Computed values

crystal & space group & case & method & remark & result & measured \\
\hline
Pd$_{6}$TeS$_{5}$ & R32 & - & MS-PBEl & - & electronic density of states near the Fermi level (within about 0.4 eV) 0.559 states/eV per atom & - \\
Ni$_{3}$Ti$_{3}$Ge$_{2}$Si & P$\bar{6}$2m & (10$\bar{1}$0) surface plane, 5.3 Å slab & DFT-LDA & - & WF 3.7 eV & - \\
Cu$_{2}$MoTi$_{3}$ & P4/mmm & - & HSEsol & - & average volume per atom 15 Å^3/atom & - \\
GaCo$_{2}$Ir & F$\bar{4}$3m & - & GGA-PBEsol & - & softest optical mode frequency at q = 0 (negative if unstable) 182.1 cm^-1 & - \\
Ga$_{2}$Mg$_{6}$Sr & P4/mmm & - & DFT-LDA & - & electronic density of states near the Fermi level (within about 0.4 eV) 0.402 states/eV per atom & - \\
LaCuO3 & R-3c & - & GGA-PBEsol & - & length of lattice vector a 5.474 angstrom; cell length c 13.04 angstrom & a = 5.499, c = 13.217 Å (diffraction) \\
SnTi$_{6}$Sb$_{2}$ & - & film with its surfaces parallel to the (10$\bar{1}$0) planes, around 12 Å in thickness, indices relative to the ordered structure's axes, outermost Ti exchanged for Ta & GGA-PBEsol & - & WF 4.2 eV & - \\
In$_{2}$Au & P31m & substitutional palladium impurity at the gold site (PdAu) (site 1 of 2), 1 out of 9 & TM & doubtful: it includes the strain energy of another functional's geometry & substitutional energy -0.7 eV & - \\
LiO & P-6m2 & (11-20) surface, 6.2 Å film & HSE06 hybrid DFT & - & γ$_{surf}$ 0.9 J/m² & - \\
fcc elemental silver & - & substitutional ruthenium dopant (RuAg), 1 out of 27 & BLYP & doubtful: it includes the strain energy of another functional's geometry & substitutional energy 1.7 eV & - \\
Al$_{2}$GaLaO$_{6}$ & P$\bar{1}$ & - & r2SCAN meta-GGA & doubtful & m$_{h}$* (harmonic average over directions) 1.228 m0 & - \\
GdCuCd & P-62m & (10-10) surface, 12.8 Å film & HSE06 hybrid DFT & - & calculated bandgap energy 0.0 eV & - \\
Zn$_{2}$Ni$_{3}$Hf & P$\bar{3}$m1 & substitutional cadmium impurity at the zinc site (CdZn) (next to 3 Hf, 8 Ni and 3 Zn), 1 out of 12 & r2SCAN meta-GGA & - & electronic density of states near the Fermi level (within about 0.4 eV) 0.575 states/eV per atom & - \\
Y6PdCu5 & Cmmm & - & HISS & - & electronic density of states near the Fermi level (within about 0.4 eV) 0.524 states/eV per atom & - \\
ordered Y$_{2}$AgIn$_{0.5}$Ga$_{0.5}$ & R$\bar{3}$m & (11$\bar{2}$0) surface plane, 12.8 Å slab & DFT-LDA & - & electronic density of states near the Fermi level (within about 0.2 eV) 0.854 states/eV per atom & - \\
SSeTeY$_{2}$ & No. 8 & - & r2SCAN+D3(BJ) & - & average distance between Se and its 3 nearest neighbours 2.941 angstrom; average distance between Te and its 3 nearest neighbours 3.006 angstrom & - \\
Cu3SbS4 & Pmn21 & Bi substituting for Sb, 1 in 4 & PET-OMAD-S (machine-learned potential) & - & substitutional energy 0.1 eV & - \\
ZnAgCuGeSe$_{4}$ & C2 & - & r2SCAN meta-GGA & - & formation energy referenced to the I$\bar{4}$2m phases of Ag$_{2}$ZnGeSe$_{4}$ and Cu$_{2}$ZnGeSe$_{4}$ 7.713 meV/atom & - \\
Ge$_{3}$Bi$_{11}$SeTe$_{21}$ & P31m & - & HSE06 hybrid DFT & doubtful & calculated widest DOS gap near the Fermi level E$_{F}$ 0.334 eV & - \\
Ga$_{3}$AgBa & I4mm & neutral barium-site vacancy (VBa), 25 atoms per supercell & HSE06 hybrid DFT & - & electronic density of states near the Fermi level (within about 0.4 eV) 0.377 states/eV per atom & - \\
CaMg2Zn9 & C2/m & (100) surface, 8.5 Å film & HSEsol & doubtful: it includes the strain energy of another functional's geometry & γ$_{surf}$ 1.1 J/m² & - \\
TiMoGe4 & F222 & (110) surface, 6.4 Å film & HSE06 hybrid DFT & doubtful: it includes the strain energy of another functional's geometry & γ$_{surf}$ 1.3 J/m² & - \\
BeCsBr$_{3}$ & R3m & substitutional selenium impurity at the bromine site (SeBr), 1 out of 27 & r2SCAN+D3(BJ)-ATM & - & net μ$_{spin}$ per cell 1 μB; largest on-site spin moment 0.402 μB & - \\
GaRuSr$_{4}$O$_{8}$ & Cmmm & neutral strontium self-interstitial ($\mathrm{Sr_{i}}$), 28 atoms per supercell & GGA-PBEsol & not the ground state & calculated widest DOS gap near the Fermi level E$_{F}$ 0.858 eV; calculated E$_{gap}$ (HOMO-LUMO) 0.000 eV & - \\